Calculated properties

DFT (PBE) predicts that cubic SrZrO3 (Pm-3m) has a bulk modulus B of 153 GPa. As measured, SrZrO3 (Pnma) has a bulk modulus of 157 GPa (powder, quoted from McKnight et al. and Knight and Bull).

DFT (PBEsol) predicts that Ni₈CN (P4/mmm) (FM spin arrangement) has a net magnetic moment μ of 0.30 μ_B/atom.

HSE06@PBE predicts that Pb₂In₂O₅ (Ima2) has a theoretical lowest direct band-gap energy E_dir of 2.365 eV.

rSCAN gives Ta₂NbC₃ (P6̄2m) a DOS near EF (about ±0.2 eV) of 0.562 states/eV per atom.

DFT (LDA) gives a sheet of ZrAsBr (remark: doubtful) an electron affinity (EA) of 3.74 eV.

DFT (PBE) predicts that LaFe₂GaSn₂ (P2₁/m) has a net magnetic moment μ of 0.00 μ_B/atom.

hybrid DFT (HSE06) predicts that PbCdSe₂ (P3m1) has a theoretical lowest direct band-gap energy E_dir of 2.305 eV.

WC gives Sr2MgB2S6 (C2/m) a theoretical energy band gap of 1.47 eV.

rev-vdW-DF2 predicts that WMo₃S₃Te₅ (Pm) (under 3 GPa pressure) has an average volume per atom of 21.6 Å³/atom.

DFT (PBE) predicts that SnSi₄C₅ (R3m) has a bulk modulus B of 185 GPa.

TPSS gives MnPt₃ (Pm3̄m) (at the lattice parameters of MnNi₃) a net magnetic moment μ of 0.96 μ_B/atom. In the lab, unstrained MnPt3 (Cu3Au type, Pm-3m) shows a saturation moment per atom of 1.01 μB (0 K, ordered state).

DFT (PBE) predicts that Cd₈Se₃Te₅ (Pm) ([010] axis strained uniaxially by -3.6%) (remark: doubtful: the gap is so narrow that the bands may be crossed or inverted) has a theoretical energy band gap of 0.07 eV.

PBE+D3(BJ) predicts that In2SeS (P-3m1) (+1% biaxial strain in the (0001) plane) has an average volume per atom of 28.0 Å³/atom.

DFT (LDA) predicts that Pd2NiCd (Pmm2) (no spin) has a lattice parameter a of 2.768 Å, a b-axis lattice constant of 4.368 Å, a cell length c of 4.651 Å, a ρ of 11.34 g/cm3 and a mean nearest-neighbour (NN) spacing of 2.652 Å.

PET-MAD-S 1.6 (machine-learned potential) predicts that SrSnS₃ (R3m) has an enthalpy of formation of -0.91 eV atom⁻¹.

GW (G₀W₀@PBE) gives B4N3P (Cm) (+1.5% biaxial strain in the (001) plane) a theoretical lowest direct band-gap energy E_dir of 3.239 eV.

DFT (PBEsol) gives Pb2RuGeO6 (I4/m) a net magnetic moment μ of 0.20 μ_B/atom.

DFT (PBE) gives CaGaSiH (P3m1) an average volume per atom of 17.5 Å³/atom. When it is measured, the volume is 17.26 Å³/atom (diffraction).

PBEsol+D3 predicts that MgZnO₂ (P3m1) ((0001) in-plane biaxial strain of +1%) has an E_strain of 1.085 meV/atom and an average in-plane normal stress (+ tensile, − compressive) of 1.521 GPa.

DFT (PBEsol) predicts that MgGeO₃ (Cm) (under uniaxial strain of +1% in the [100] direction, other dimensions fixed) (remark: doubtful: the gap is so narrow that the bands may be inverted) has a reciprocal of the direction-averaged inverse hole effective mass of 3.863 m_e.

DFT (r2SCAN) predicts that RbH₈ScN₄ (P4/n) (remark: doubtful) has a reciprocal of the direction-averaged inverse hole effective mass of 5.362 m_e.

r²SCAN+rVV10 predicts that NiPb₃P₄ (I4̄2m) ((100) in-plane biaxial strain of +2%) has a DOS near EF (about ±0.2 eV) of 0.236 states/eV per atom, an E_strain of 4.302 meV/atom and an average in-plane normal stress (+ tensile, − compressive) of 1.351 GPa.

PW91 predicts that pyrargyrite Ag3SbS3 (R3c) (-0.8% biaxial strain in the (0001) plane) has a conduction-band effective mass of 0.43 m_e.

DFT (r2SCAN) gives tetragonal SiS₂ (I4̄2d) ([100] axis strained uniaxially by -4.5%) an E_strain of 5.146 meV/atom and a σ (uniaxial, tension positive) of -1.620 GPa.

DFT (PBE) gives Si₇Ge (P4̄3m) (at the lattice parameters of SnSi₇) a theoretical energy band gap of 0.52 eV.

PBE0@PBE gives InGaAlP3 (Cm) (-0.8% biaxial strain in the (100) plane) a theoretical lowest direct band-gap energy E_dir of 2.971 eV.

DFT (PBE) predicts that CoAl₃ (P4/mmm) has a lattice parameter a of 2.751 Å, a cell length c of 7.508 Å, a ρ of 4.087 g/cm3 and a mean nearest-neighbour (NN) spacing of 2.543 Å.

r²SCAN+D3(BJ) gives wurtzite AlN a Hill shear modulus of 132.7 GPa, an E_VRH of 330.4 GPa, an elastic constant C11 of 414.5 GPa, an elastic constant C12 of 145.2 GPa and an elastic constant C13 of 109.8 GPa. Measurements on it find a shear modulus of 130 GPa, a Young's modulus of 330 GPa (hexagonal), a C11 of 410.5 GPa (single crystal, 300 K), a C12 of 149 GPa and a C13 of 99 GPa.

DFT (r2SCAN) gives Ti₃Mo₂Cu₅ (P3m1) (under 5 GPa pressure) an average volume per atom of 13.7 Å³/atom.

DFT (r2SCAN) predicts that Cd₄S₂SeTe (Pm) has an enthalpy of formation of -0.69 eV atom⁻¹.

PBE+D3(BJ) predicts that W₃MoS₈ (P6̄m2) has an average volume per atom of 17.4 Å³/atom.

PET-OMat-S (machine-learned potential) gives TiV₂NbO₈ (Pm) ((010) in-plane biaxial strain of -1%) an average volume per atom of 17.7 Å³/atom.